Computed values

NaAu3MnTe4 (P-43m) was studied in SevenNet-0 (machine-learned potential), where its volume per atom equals 32 Å^3/atom.
Within DFT-PBEsol, KAgCl3 (C2/c) is found to have a formation energy per atom of -1.1 eV per atom.
Within DFT-r2SCAN, In3TeSeS2 (P-1) (P-1 order with 60% unlike pairs) is found to have a ρ_calc of 5.733 g cm⁻³, a mean NN distance of 2.710 Å, a cell length a of 6.835 Å, a unit-cell edge length b of 7.904 Å and a lattice constant c of 7.999 Å.
Ca6W2N6O (R-3) (at 9 GPa) was studied in r2SCAN+rVV10, where its onset energy of strong light absorption (abs. coeff. 10/μm) equals 1.880 eV, its reflectivity R(λ = 589 nm) equals 26.34 %, its optical constant n at 589 nm equals 2.911, its optical extinction coefficient at a wavelength of 589 nm equals 0.715, its optical constant n at 193 nm equals 1.983 and its optical extinction coefficient at a wavelength of 193 nm equals 1.453.
NbW2MoS8 (Pmm2) was studied in rev-vdW-DF2, where its DOS near E_F (about ±0.4 eV) equals 0.297 states/eV per atom.
Ti2PdAg (Fm-3m) was studied in RPA@PBEsol (remark: doubtful: it includes the strain energy of another functional's geometry), where its formation energy per atom equals -0.2 eV per atom.
Within DFT-HSE06, ZnCu2Ag (P4/mmm) is found to have a DOS near E_F (about ±0.2 eV) of 0.230 states/eV per atom, an average v_F of 13.02 10⁵ m/s, a G_VRH of 38.34 GPa, a VRH Young's modulus of 102.8 GPa, a c11 of 133.6 GPa and a c12 of 92.41 GPa.
SnO (Cmce) was studied in rev-vdW-DF2, where its volume per atom equals 18 Å^3/atom. Experiment gives SnO (P4/nmm) a volume of 17.48 Å³/atom (diffraction).
Within SevenNet-0 (machine-learned potential), Li3BiO4 (I4/mmm) is found to have a c44 of 59.53 GPa, a Poisson's ratio from the Hill-averaged bulk and shear moduli of 0.185, an aggregate compressional wave velocity V_P of 5.287 km s⁻¹, an aggregate shear-wave velocity V_S of 3.286 km s⁻¹ and a Debye temperature Θ_D from the average sound velocity of 492.6 K.
CdTe (I4/mmm) was studied in rVV10, where its calculated energy gap equals 0.0 eV. Experiment gives CdTe (sphalerite, F-43m) a band gap of 1.5 eV (at Γ).
CsRb2CoO4 (I-4m2) was studied in PBE0, where its largest atomic spin magnetic moment equals 2.113 μB.
Within DFT-PBEsol, Au7Pt (I4/mmm) is found to have a bulk elastic modulus of 187 GPa.
Within HSE06+D3(BJ), C28H26N4S4 (P-1) (at 4.5 GPa) (remark: doubtful: the cell isn't fully relaxed) is found to have a calculated direct gap E_g,dir of 1.178 eV.
La2Pt8P (Amm2) (+2.4% uniaxial strain along [100]) was studied in DFT-r2SCAN, where its cell length a equals 4.383 Å, its unit-cell edge length b equals 17.45 Å, its lattice constant c equals 5.408 Å, its ρ_calc equals 15.01 g cm⁻³, its mean NN distance equals 2.573 Å and its minimum distance from P to its nearest neighbors equals 2.223 Å.
KrF3 (P21/c) was studied in GW (G0W0 from PBEsol), where its calculated energy gap equals 6.3 eV.
ordered Mg0.5Cd0.5S (P3m1) (on the lattice of MgZnS2) was studied in HSEsol, where its calculated direct gap E_g,dir equals 3.332 eV and its directionally averaged hole effective mass (harmonic mean) equals 0.550 mₑ.
Within OFR2, SnSTe (Pm) (Pm order with 43% unlike pairs) (remark: doubtful: a label or description may not fit the structure that was computed) is found to have a DOS near E_F (about ±0.4 eV) of 0.259 states/eV per atom.
CsCl-type IrAl (at 16 GPa) was studied in DFT-r2SCAN, where its DOS near E_F (about ±0.2 eV) equals 0.207 states/eV per atom and its average v_F equals 5.189 10⁵ m/s.
Co2NiAl4 (R-3m) was studied in DFT-PBEsol, where its c33 equals 266.0 GPa, its c44 equals 90.05 GPa, its Poisson's ratio from the Hill-averaged bulk and shear moduli equals 0.248, its aggregate compressional wave velocity V_P equals 7.280 km s⁻¹, its aggregate shear-wave velocity V_S equals 4.216 km s⁻¹ and its Debye temperature Θ_D from the average sound velocity equals 597.3 K.
Cd2BiCl (R3m) was studied in DFT-PBEsol, where its lowest q = 0 optical phonon frequency ν_opt (minus sign if imaginary) equals 15.32 cm^-1.
ordered SrSi0.5Ge0.5H6 (R-3m) (+1.2% biaxial strain in the (0001) plane) was studied in DD-RSH-CAM, where its calculated energy gap equals 2.6 eV.
Nb7Mn (I4/mmm) was studied in DFT-HSE06, where its bulk elastic modulus equals 183 GPa.
Within PET-OMat-S (machine-learned potential), CuLaPd (P-62m) is found to have a formation energy per atom of -0.5 eV per atom.
In3PAsSb (Pm) was studied in DFT-PBEsol (remark: without LO-TO splitting), where its highest-frequency Γ mode without LO–TO splitting equals 304 cm^-1.
Within DFT-PBEsol, ordered KCd0.5Zn0.5F3 (Fm-3m) is found to have a lowest q = 0 optical phonon frequency ν_opt (minus sign if imaginary) of -77.68 cm^-1.
InSeCl7 (P1) was studied in SG4 (remark: doubtful), where its average electron effective mass equals 3.96 mₑ.
Nb2Co3Si Laves phase was studied in HSE12s, where its calculated energy gap equals 0.0 eV.
Within DFT (LDA), CoPtSi4 (P4/mmm) is found to have a volume per atom of 14 Å^3/atom.
Co2S (Cmcm) (at 4 GPa) was studied in r2SCAN+D3(BJ), where its volume per atom equals 13 Å^3/atom.
Within EAM (force field), Ti7CoCu8 (Pmm2) is found to have a lowest q = 0 optical phonon frequency ν_opt (minus sign if imaginary) of 34.71 cm^-1.
Within vdW-DF2, Pt4CuZn3 (I4/mmm) is found to have a DOS near E_F (about ±0.2 eV) of 0.259 states/eV per atom.
Within rev-vdW-DF2, NaSn2As2 (R-3m) (+0.75% uniaxial strain along [1-100]) is found to have a DOS near E_F (about ±0.2 eV) of 0.335 states/eV per atom.